1. ferroelectric NbLiO3(11-20) surface (space group R3c, rhombohedral), 5.2 Å slab: DFT (PBE) mean nearest-neighbour distance 1.859 Å, distance between the top and bottom atomic planes of the slab 4.865 Å, closest atom–atom distance 1.792 Å
2. GeO2 (space group I41/amd), (001) surface, 6.8 Å film: PBE+D3(BJ) computed band gap E_g 0.0 eV; vs measured: bulk GeO2 (rutile, P42/mnm): band gap 4.68 eV (10 K, optical absorption)
3. monoclinic hafnium zirconium titanium oxide HfZrTi2O8 (space group P2, monoclinic), neutral Zr on the Ti site (site 2 of 2), 24-atom supercell, referenced to the pure elements: DFT (PBE) (remark: doubtful: it includes the strain energy of another functional's geometry) defect formation energy -1.0 eV
4. rhombohedral GeSb2Se4 (space group R3m, rhombohedral), atomically thin sheet, 2L: DFT-LDA (remark: doubtful) vacuum work function 4.8 eV
5. AgPb (space group Pm-3m), (110) surface, 15.5 Å film: DFT (PBE) mean nearest-neighbour distance 3.078 Å, distance between the top and bottom atomic planes of the slab 13.40 Å, closest atom–atom distance 3.055 Å
6. nickel silicide NiSi, (001) surface slab, ca. 11 Å thick, outermost nickel exchanged for palladium: DFT (PBEsol) electronic density of states near the Fermi level (within about 0.2 eV) 0.332 states/eV per atom
7. rock-salt ZrN (space group Fm-3m), (001) surface, 6.9 Å film: optB88-vdW vacuum work function 2.6 eV; vs measured: ZrN (Fm-3m): work function 3.9 eV
8. NaBi (space group P4/mmm), (101) surface, 14.1 Å film: DFT (PBE) mean nearest-neighbour distance 3.306 Å, distance between the top and bottom atomic planes of the slab 11.25 Å, closest atom–atom distance 3.182 Å